First-principles data

* MnO [R3m, #160]: TM volume 12.7 Å³ per atom [measured: MnO (Fm-3m): volume = 10.96 Å³/atom (diffraction)]
* Pd5Ge [C2/m, #12]: BLYP formation energy -0.21 eV per atom
* ZnAuTiMg [F-43m, #216]: LDA volume 15.6 Å³ per atom
* MgPtCu2 [P4/mmm]: PBEsol lowest optical phonon at the zone centre (negative if imaginary) 149.9 cm⁻¹, resistivity from phonons at 300 K (in the basal plane) 3.419 μΩ cm, resistivity from phonons at 300 K (along c) 6.269 μΩ cm, electron-phonon coupling constant λ 0.117, electrons' mean free path at 300 K 35.21 nm
* GaCaN [P4/mmm, #123]: rev-vdW-DF2 formation energy -0.59 eV per atom
* B3N2P [Imm2], +3.6% biaxial strain in the (100) plane, other dimensions held: GW (G₀W₀@HSE06) theoretical smallest direct gap 1.762 eV
* AlSc3N4 [Pm-3m, #221], +1.5% (001) biaxial strain: PBEsol energy relative to the unstrained cell 6.338 meV/atom, mean in-plane stress, positive in tension 6.439 GPa
* TiAgZnGa [P4mm]: optB86b-vdW density of states within about 0.2 eV of the Fermi level 0.445 states/eV per atom, mean Fermi velocity 4.517 10⁵ m/s
* Co4NiCu [F-43m, #216]: PBEsol volume 11.2 Å³ per atom
* PbOsNbLi [F-43m, #216]: r2SCAN (remark: without LO-TO splitting) highest zone-center phonon frequency 374 cm⁻¹
* GaV2C [P6_3/mmc, #194]: PBEsol+DMFT largest lasting moment of a d shell in the paramagnet 0.139 μB, largest instantaneous moment of a d shell 1.795 μB, mass enhancement of the quasiparticles 1.212
* Cs2Cu2Cl2IBr [Amm2]: BEEF-vdW (remark: doubtful) hole mass (harmonic mean over directions) 2.537 m_e
* B2AsSb [P-4m2, #115]: PET-OMAD-S (machine-learned potential) elastic constant C44 101.5 GPa, Poisson's ratio (Hill average) 0.208, Vickers hardness (empirical estimate) 12.54 GPa, longitudinal speed of sound in a polycrystal 6.233 km/s, transverse speed of sound in a polycrystal 3.786 km/s, elastic Debye temperature 498.0 K
* NbRuCu4 [F-43m]: r2SCAN formation energy -0.03 eV per atom
* ZrSe3 [P2_1/m, #11], -3% (001) biaxial strain: r²SCAN+D3(BJ) (remark: without LO-TO splitting) highest zone-center phonon frequency 298 cm⁻¹ [measured: unstrained ZrSe3 (monoclinic quasi-1D ZrSe3, P21/m): highest zone-centre phonon = 302 cm⁻¹ (300 K, Raman scattering)]
* W3V2Ta [Amm2, #38]: PET-OMAD-S (machine-learned potential) (remark: without LO-TO splitting) highest zone-center phonon frequency 260 cm⁻¹
* GaAgMg2Se4 [I-42m, #121], +2.25% [100]/[001] shear strain: r2SCAN energy relative to the unstrained cell 0.997 meV/atom, shear stress 0.557 GPa
* PtCs2H6 [Fm-3m, #225]: LDA volume 18.2 Å³ per atom
* Ni2Cu3 [C2/m, #12], at the lattice parameters of Mo3Ni2: PBEsol (remark: without LO-TO splitting) highest zone-center phonon frequency 195 cm⁻¹
* CuPtAsS2 [Cmc2_1, #36]: HSE06 (remark: doubtful: it includes the strain energy of another functional's geometry) formation energy -0.49 eV per atom
* CoNi3 [I4/mmm]: PET-OMat-S (machine-learned potential) lowest optical phonon at the zone centre (negative if imaginary) 207.6 cm⁻¹
* TlZnInCl6 [P312]: PBEsol hole mass (harmonic mean over directions) 0.737 m_e, shear modulus (Hill average) 8.42 GPa, Young's modulus (Hill average) 22.44 GPa, elastic constant C11 45.10 GPa, elastic constant C12 22.79 GPa
* Ge4SnS3Se2 [Imm2]: PBEsol formation energy -0.29 eV per atom
* YTiPtPd [F-43m]: PBEsol density of states within about 0.2 eV of the Fermi level 1.133 states/eV per atom, mean Fermi velocity 3.266 10⁵ m/s